Calculated properties

We ran DFT (PBEsol) on orthorhombic FeCo2Ni4Au (space group Pmm2, orthorhombic) and found that its computed band gap is 0.00 eV.
When beta-gallium(II) selenide (space group P63/mmc, hexagonal) is calculated with DFT-LDA, the cell volume per atom is 23.5 A^3/atom. As measured, GaSe (P63/mmc) has a volume of 24.13 Å³/atom (diffraction).
We ran DFT (PBE) on tetragonal SiZr2TiO8 (space group P-4m2, tetragonal) (remark: doubtful) and found that its direction-averaged hole mass mh (harmonic mean) is 1.241 m₀.
When rhombohedral germanium monotelluride (+0.75% (0001) biaxial strain) is calculated with HSE06@PBE, the computed band gap is 0.89 eV. As measured, unstrained GeTe (R3m) has an optical gap of 0.8 eV (crystalline, approximate absorption edge, probably Burstein-shifted above the true gap).
When K2AgF4 (space group I4/mmm) is calculated with vdW-DF-C09, the cell volume per atom is 17.2 A^3/atom. Measurements on K2AgF4 (Cmce) find a volume of 17.95 Å³/atom (200 K, diffraction).
When tetragonal PbClBr (space group P4/nmm, tetragonal) is calculated with DFT (PBE) (remark: without LO-TO splitting), the highest Γ-point phonon frequency is 162 1/cm.
When tetragonal LuCrAsS (space group P4/nmm, tetragonal) is calculated with DFT (PBEsol), the cell volume per atom is 19.0 A^3/atom.
We ran DFT (PBE) on FeCoPdNi (space group Pmm2) (on the lattice of FePtPdNi) and found that its DOS near EF (about ±0.4 eV) is 0.934 states/eV per atom, its spin polarization around the Fermi energy is -63.61 % and its maximum atom-resolved spin moment is 3.210 μ_B.